GGA-PBEsol gives ordered SnS₀.₄Te₀.₆ (Cm) a volume of 27.8 Å³ per atom.

BEEF-vdW gives LiSbS₂ (Pnma) a volume of 23.1 Å³ per atom.

GFN1-xTB (tight binding) predicts that SnGeSi (P3m1) ((0001)-plane biaxial strain: -2%) has a volume of 25.4 Å³ per atom.

r²SCAN gives CdGeAs₂ (C2) a volume of 25.4 Å³ per atom.

optB88-vdW predicts that Pt₄AgTiCu₄ (Pmmm) has a volume of 14.4 Å³ per atom.

DFT-LDA predicts that LiScSn2O6 (R3) (+2.4% uniaxial strain along [0001]) has a volume of 11.5 Å³ per atom.

MACE-MPA-0 (machine-learned potential) predicts that Ta₃Al₅ (Fmm2) has a volume of 16.6 Å³ per atom.

r²SCAN gives FrRbSe₂S₂ (C2/m) (remark: doubtful: it relaxed to a cell whose proportions differ from the given one's by over 8%) a volume of 33.7 Å³ per atom.

HSE predicts that TaMo2W3 (P4/mmm) has a volume of 16.0 Å³ per atom.

GGA-PBEsol gives CuRhPt₂Al₄ (P4mm) a volume of 13.7 Å³ per atom.

r2SCAN+rVV10 predicts that CrCuTe4 (P2/m) has a volume of 26.1 Å³ per atom.

PET-OMAD-S (machine-learned potential) predicts that LiO₈ (C2) ((001)-plane biaxial strain: -0.8%) has a volume of 10.6 Å³ per atom.

r²SCAN predicts that TiCu2 (Cmcm) has a volume of 13.1 Å³ per atom.

In the lab, unstrained BaSi2 (P-3m1) shows a volume of 25.20 Å³/atom (diffraction). GGA-PBEsol predicts that trigonal BaSi₂ ((11-20)-plane biaxial strain: -0.75%) has a volume of 24.2 Å³ per atom.

TM predicts that Cs₂SnCl₄I₂ (I4/mmm) has a volume of 34.5 Å³ per atom.

As measured, NaMoTl2F6 (Fm-3m) has a volume of 16.17 Å³/atom (diffraction). r2SCAN+rVV10 predicts that NaMoTl2F6 (Fm-3m) has a volume of 15.5 Å³ per atom.

Experimentally, Fe3Sn (P63/mmc) has a volume of 13.98 Å³/atom (diffraction). SCAN+rVV10 gives D019 Fe3Sn (P63/mmc) a volume of 13.9 Å³ per atom.

DFT-LDA gives Cs2PbF6 (P-3m1) (at 4.5 GPa) a volume of 16.2 Å³ per atom.

optPBE-vdW gives Ca₄ZnAg (I422) a volume of 31.1 Å³ per atom.

HSE predicts that NaHf₂N₃ (P-3m1) ((0001)-plane biaxial strain: +1%) has a volume of 12.8 Å³ per atom.

r2SCAN-L predicts that KGaS₂ (I4/mcm) has a volume of 23.0 Å³ per atom.

HSE gives BaPt4Cd (F-43m) (-2% biaxial strain in the (001) plane) a volume of 19.1 Å³ per atom.

PET-OMAD-S (machine-learned potential) gives In₃BP₄ (Pmm2) a volume of 21.2 Å³ per atom.

GGA-PBEsol predicts that LaYTa₂O₈ (P2) ((001)-plane biaxial strain: -1.2%) has a volume of 12.6 Å³ per atom.

HSE gives Hf₂ZrPb₃ (Cmmm) a volume of 23.6 Å³ per atom.

r²SCAN gives HfZr3O (Pm-3m) a volume of 18.6 Å³ per atom.

r2SCAN+rVV10 predicts that LaRh₂GeP (I4mm) has a volume of 17.5 Å³ per atom.

r²SCAN predicts that Ga4P3N (Pm-3m) has a volume of 15.1 Å³ per atom.

r²SCAN predicts that W₂SO₅ (P4mm) has a volume of 18.0 Å³ per atom.

r2SCAN+rVV10 predicts that ZrSSe (P3m1) has a volume of 24.3 Å³ per atom.

r2SCAN+SOC gives CaPdNiP₂ (I-4m2) a volume of 15.4 Å³ per atom.

MACE-MPA-0 (machine-learned potential) gives Ga4NP2Sb (P3m1) (+2% uniaxial strain along [1-100]) a volume of 20.5 Å³ per atom.